Simulation summary

[rVV10] bcc Ba: longitudinal sound velocity = 2.19 km/s, transverse speed of sound = 1.27 km/s, Debye temperature (Θ_D) = 102 K [expt.: longitudinal speed of sound 2080 m/s (295 K), transverse speed of sound 1160 m/s (W type (bcc)), Debye temperature 110 K (bcc)]
[DFT-r2SCAN] monoclinic Sn2K2S5 [C2/c, monoclinic]: volume per atom = 26.9 A^3/atom
[DFT-HSE06] columbite-type Nb2NiO6: a = 14.066 Å, unit-cell parameter b = 5.695 Å, lattice parameter c = 5.009 Å [expt.: a = 14.023, b = 5.677, c = 5.018 Å (columbite, orthorhombic, 300 K, Pbcn setting, powder XRD, on the paper's own axes)]
[B3LYP] chalcopyrite SnZnP2 [I-42d, tetragonal] (remark: the highest polar mode's): ν_TO(Γ) = 345 cm⁻¹
[optB88-vdW] Sr(OH)2 [Pnma]: E_form = -1.98 eV/atom [expt.: formation enthalpy -959 kJ/mol (298 K)]
[LAK] Pd2Ga [Pnma]: E_form = -0.56 eV/atom [expt.: formation enthalpy -193 kJ/mol, or -0.667 eV per atom (give or take 0.021, by high-temperature direct synthesis calorimetry)]
[DFT-r2SCAN] malayaite (SnCaSiO5): calculated band-gap energy = 4.25 eV
[r2SCAN-L] hexagonal Mo5Ge3 [P63/mcm, hexagonal]: E_form = 0.03 eV/atom
[HSE06+D3] cubic ZrB12 [Fm-3m, cubic]: a = 7.310 Å [expt.: a = 7.408 Å]
[optB88-vdW] UO2 [Fm-3m]: E_form = -3.60 eV/atom [expt.: formation enthalpy -270 kcal/mol (fluorite)]
[r2SCAN+rVV10] orthorhombic HgGdCsSe3 [Cmcm, orthorhombic] (remark: in its own antiferromagnetic order): net magnetic moment μ = 0.00 Bohr magnetons per atom
[vdW-DF-cx] α-PbCsCl3: E_form = -1.65 eV/atom
[DFT-r2SCAN] C14 Mn2Hf: E_form = -0.19 eV/atom [expt.: formation enthalpy -61 kJ/mol, or -0.21 eV per atom (give or take 0.021, by direct synthesis calorimetry)]
[LAK] wurtzite-derived Zn2PN3: a = 9.430 Å, unit-cell parameter b = 5.511 Å, lattice parameter c = 4.965 Å [expt.: a = 9.418, b = 5.44, c = 4.948 Å (powder X-ray diffraction, on the paper's own axes)]
[vdW-DF-cx] Pt: elastic stiffness coefficient c33 = 346 GPa, elastic stiffness coefficient c44 = 71.1 GPa, elastic stiffness coefficient c66 = 71.1 GPa [expt.: C44 73.4 GPa (single crystal, 300 K, inelastic X-ray scattering)]
[B3LYP] AuCl3 [P21/c] (remark: it relaxed far from the starting structure): calculated band-gap energy = 3.13 eV
[DFT-r2SCAN] LiGaO2 [Pna21]: static dielectric constant κ = 6.5 [expt.: static permittivity 8.5 (for longitudinal-wave transducer element)]
[rev-vdW-DF2] half-Heusler CoZrSb: volume per atom = 18.6 A^3/atom
[revPBE] dolerophanite (Cu2O5S): E_form = -0.77 eV/atom [expt.: formation enthalpy -223.8 kcal/mol (single crystal, 298 K)]
[MS2] B2 ScAl [Pm-3m]: E_form = -0.46 eV/atom
[revPBE+D3] ilmenite TiNiO3 (remark: D3 may have made this false; of the electrons alone, at long wavelengths): n = 2.91, n_max − n_min = 0.0510
[HSE06+D3] AgIO3 [Pca21]: volume per atom = 15.1 A^3/atom [expt.: volume 15.94 Å³/atom (diffraction)]
[SCAN] orthorhombic MgBaF4 [Cmc21, orthorhombic]: a = 4.109 Å, unit-cell parameter b = 14.382 Å, lattice parameter c = 5.795 Å [expt.: a = 4.127, b = 14.514, c = 5.82 Å (250 K, diffraction, on the paper's own axes)]
[PET-OMATPES (a learned potential that was trained on r2SCAN), at its own relaxed structure and not DFT's] rhombohedral Ni3S2 [R32, rhombohedral]: volume per atom = 13.1 A^3/atom [expt.: volume 13.60 Å³/atom (diffraction)]